Computed values

crystal; symmetry; case; functional; remark; result; measured
FeTiO3; Amm2, orthorhombic; -; DFT (PBEsol); -; "density of electronic states g(E) within roughly 0.2 eV on either side of the Fermi level 0.330 states/eV per atom; spin polarization near EF -96.72 %; shear modulus (VRH average) 48.80 GPa; polycrystalline Young's modulus (Hill) 133.6 GPa; highest spin magnetic moment among all atomic sites 3.338 μ_B; isotropic Poisson ratio (VRH) 0.369"; FeTiO3 (R-3): ordered moment = 4 μB (for Fe, approximate, neutron diffraction)
RhAu; P-6m2, hexagonal; same cell size and shape as IrRh; r2SCAN+rVV10; -; "density of electronic states g(E) within roughly 0.2 eV on either side of the Fermi level 1.128 states/eV per atom; spin polarization near EF -46.47 %; highest spin magnetic moment among all atomic sites 0.720 μ_B"; -
InAl3P3Bi; P3m1, trigonal; external pressure of 4.5 GPa; PET-MAD-S 1.6 (machine-learned potential); -; mean atomic volume 23.0 Å3/atom; -
GaAlW2S8; Cm, monoclinic; -; SevenNet-0 (machine-learned potential); -; "vt (polycrystal) 2.464 km/s; θD from the mean sound velocity 301.8 K"; -
Ba2SrZn; Cmm2; -; DFT (r2SCAN); -; computed bandgap 0.00 eV; -
GaBa3O5; I4/mcm, tetragonal; -; hybrid DFT (HSE06); -; formation enthalpy -2.24 eV atom⁻¹; -
AlBAs2; R3m, rhombohedral; -; DFT (PBEsol); -; mean atomic volume 18.2 Å3/atom; -
SnInSrH; P3m1, trigonal; -; MACE-MPA-0 (machine-learned potential); -; "elastic constant C44 27.34 GPa; isotropic Poisson ratio (VRH) 0.257; aggregate compressional wave velocity VP 3.467 km/s; vt (polycrystal) 1.982 km/s; θD from the mean sound velocity 226.6 K"; -
Zn4AuPtLa2; Amm2, orthorhombic; -; SevenNet-l3i5 (machine-learned potential); -; formation enthalpy -0.65 eV atom⁻¹; -
2H-CuAlO2; P63/mmc; -; DD-RSH-CAM; -; computed bandgap 4.25 eV; -
ZnPbSeTe; Cc, monoclinic; -; DFT (PBEsol); -; minimum optical phonon frequency ω_min at the Γ point (imaginary modes negative) 29.65 cm⁻¹; -
KSrBi; F-43m; -; DFT (PBEsol); doubtful; static dielectric constant ε0 10.4; -
Mg2InN; R-3m; -; DFT (r2SCAN); -; resistivity ρ at 300 K 30.5 μΩ cm; -
LaSn2; P-3m1; -; PET-MAD-S 1.6 (machine-learned potential); doubtful: it relaxed to a cell whose proportions differ from the given one's by over 8%; "shear modulus (VRH average) 15.50 GPa; polycrystalline Young's modulus (Hill) 42.81 GPa; elastic constant C11 87.74 GPa; elastic constant C12 58.61 GPa; elastic constant C13 45.39 GPa; elastic constant C33 74.15 GPa"; -
AuNi4; C2/m, monoclinic; -; DFT (PBEsol); doubtful: it relaxed to a cell whose proportions differ from the given one's by over 8%; B0 206 GPa; -
ZnNi7; Fm-3m, cubic; -; DFT (r2SCAN); -; minimum optical phonon frequency ω_min at the Γ point (imaginary modes negative) 137.3 cm⁻¹; -
GeSnC3; R-3m, rhombohedral; -; rVV10; -; mean atomic volume 13.1 Å3/atom; -
BiKTe2; R-3m, rhombohedral; -; DFT (r2SCAN); -; "calculated density 5.610 g/cm³; average distance from each atom to its closest neighbor 3.263 Å; cell parameter a 4.564 Å; unit cell dimension c 24.77 Å; average K-site bond length (6 nearest neighbors) 3.543 Å"; -
CoRhCaP2; I-4m2, tetragonal; -; r2SCAN+rVV10; -; mean atomic volume 14.8 Å3/atom; -
Al3Rh2Ir; P4/mmm, tetragonal; -; TPSS; -; mean atomic volume 13.4 Å3/atom; -
HfO2; Pca21; -; PET-OMAD-S+D3(BJ) (machine-learned potential); -; mean atomic volume 10.8 Å3/atom; HfO2 (P21/c): volume = 11.53 Å³/atom (diffraction)
TiHf3C2N2; P4mm, tetragonal; -; BEEF-vdW; -; computed bandgap 0.00 eV; -
Rb3NaLiI5; Imm2; -; r2SCAN+D3(BJ)-ATM; -; excess enthalpy over a mechanical mixture of Immm Rb3Li2I5 and Immm Rb3Na2I5 5.753 meV/atom; -
Fe4NiCo3; Im-3m, cubic; -; MEAM (force field); -; mean atomic volume 11.6 Å3/atom; -
Na2SiN2; C2/m, monoclinic; -; PET-OMat-S (machine-learned potential); -; B0 41 GPa; -
CdRu2Ba; R-3m, rhombohedral; -; DFT (PBEsol); -; B0 78 GPa; -
Ti2CaO5; Pmmn, orthorhombic; -; DFT (r2SCAN); -; computed lowest direct band-gap energy E_dir 3.531 eV; -
GaAl6BN8; P-4m2; -; M06-HF; -; computed bandgap 9.97 eV; -
InCu2BaS4; I-42m, tetragonal; -; TPSS; doubtful: it includes the strain energy of another functional's geometry; formation enthalpy -0.77 eV atom⁻¹; -
DyMn2O6; P-31m; -; DFT (r2SCAN); not the ground state; formation enthalpy -2.41 eV atom⁻¹; -
Mn2Fr2BrCl5; Amm2, orthorhombic; uniaxial strain ∥ [100]: +2.4%, transverse dimensions constant; RS-DDH; not the ground state; highest spin magnetic moment among all atomic sites 4.587 μ_B; -
ZrHfAl4N4; P2/m, monoclinic; -; HSE06+D3(BJ); -; mean atomic volume 11.1 Å3/atom; -